Calculations on Sr₁₀Ca₂Ga₄Al₁₀O₃₂Te (space group I4̄, tetragonal) with r²SCAN yield an enthalpy of formation of -3.04 eV per atom.

With r²SCAN, we obtain for Ti₂AlC MAX phase (space group P6₃/mmc, hexagonal) a rigidity modulus of 124 GPa and a Young's modulus of 289 GPa. Measurements on it find a shear modulus of 118.8 GPa (300 K, resonant ultrasound spectroscopy) and a Young's modulus of 277.6 GPa (300 K, resonant ultrasound spectroscopy).

Calculations on the (0001) surface of Er2RhSi3 (space group P63/mmc) with r2SCAN+rVV10 yield a surface energy of 2.10 J/m^2.

With r²SCAN, we obtain for NaSc₇Ta₄WC₉F₆ (space group Cm, monoclinic) an area fraction of the dominant facet family in the Wulff shape of 70 %.

Calculations on CsTa₂₀Te₃Se₅ (space group Cm, monoclinic) with r2SCAN+rVV10 yield an enthalpy of formation of -0.39 eV per atom.

With HSEsol, we obtain for Ag16PbMg7Ge8Se32 (space group P1) an average volume per atom of 25.4 Å³/atom.

With GGA-PBEsol, we obtain for the α-zirconium monosilicide (0 0 1) surface a surface energy of 2.07 J/m^2.

Calculations on ordered Ge₀.₃₇₅Si₀.₆₂₅ (space group Pmma, orthorhombic) with r2SCAN+rVV10 yield a rigidity modulus of 64 GPa and a Young's modulus of 154 GPa.

With r²SCAN, we obtain for Y₃O₄ (space group Cmcm, orthorhombic) a bulk modulus B of 158 GPa.

Calculations on titanium dioxide (TiO₂) (space group Pbca, orthorhombic) with r²SCAN yield an enthalpy of formation of -3.26 eV per atom. As measured, TiO2 (rutile, P42/mnm) has a formation enthalpy of -944 kJ/mol (298 K).

With r²SCAN, we obtain for La2Ta2O7Cl2 (space group C2/m) a mass density of 6.43 g/cm³, a formation energy with respect to competing phases of 53 meV per atom and a cohesion energy of 6.82 eV per atom.

Calculations on Li₂MgSnSe₄ (space group I4̄, tetragonal) with HSE yield a theoretical band gap Eg of 2.81 eV. When Li2MgSnSe4 (orthorhombic) is measured, the band gap is 2.62 eV.

With r²SCAN, we obtain for BeWN₂ (space group Pnnm, orthorhombic) an average volume per atom of 8.9 Å³/atom.

Calculations on a neutral vacant vanadium site in Al₂VS₄ (space group P3̄m1, trigonal) (vanadium-rich environment) with r2SCAN+rVV10 yield a formation energy of 2.60 eV.

With the RPA on formation and cohesion (on r2SCAN's orbitals), we obtain for Re₅RuN₂ (space group Pmm2, orthorhombic) a RPA-calculated E_form of -0.01 eV per atom and a RPA atomization energy per atom of 6.94 eV per atom.

With r²SCAN, we obtain for the hcp titanium (101̄2) surface a surface energy of 2.18 J/m^2. Measurements on Ti (P63/mmc) find a mean surface energy of 1.7 J/m².

Calculations on a S-on-Cl substitution in Si₂AsPCl₂ (space group P3, trigonal) with the study of a defect (r2SCAN+rVV10, along one configuration coordinate) yield a room-temperature linewidth of the acceptor emission band of 0.35 eV and a total Huang-Rhys (HR) factor of the defect centre of 10.5.

Calculations on the H interstitial in thulium oxyselenide (Tm₂O₂Se) (space group P3̄m1, trigonal) with r2SCAN, against HSE06's band edges (remark: 4f levels left out) yield a donor transition level below the conduction band minimum of 2.01 eV, an acceptor ionization energy of 1.08 eV and a min(ET − EV, EC − ET) for the deepest defect level of 1.08 eV.

Calculations on Rb₂GdScO₄ (space group P2/m, monoclinic) with an estimate of Ce³⁺'s light (PBEsol ΔSCF and a learned potential's force constants) yield an estimated Stokes shift for trivalent cerium of 0.24 eV and an estimated FWHM of each of the two Ce³⁺ emission bands at 300 K of 215 meV.

Calculations on Ba₃AlTe₄Br (space group I4/mcm, tetragonal) with r2SCAN+rVV10 yield an average volume per atom of 35.5 Å³/atom.

Calculations on Co₅Al₄Ge₂ (space group P3̄m1, trigonal) with r²SCAN (remark: the magnetic order is undecided) yield a net magnetic moment μ of 0.00 μ_B/atom.

Calculations on a dilute As solute in Ni3Sn-type La3Al (space group P63/mmc) with r²SCAN yield an enthalpy of solution of As substituting for Al of -2.61 eV, a ΔH_sol(As on Al site) at saturation of 1.07 eV and a volume change per As atom substituting for Al of -10.2 Å³.

Calculations on LiGeS (space group R3̄m, rhombohedral) with r²SCAN yield a net magnetic moment μ of 0.00 μ_B/atom.

With r²SCAN, we obtain for the MgSnTaS₆ (0001) surface (space group P312, trigonal) a surface energy of 0.03 J/m^2.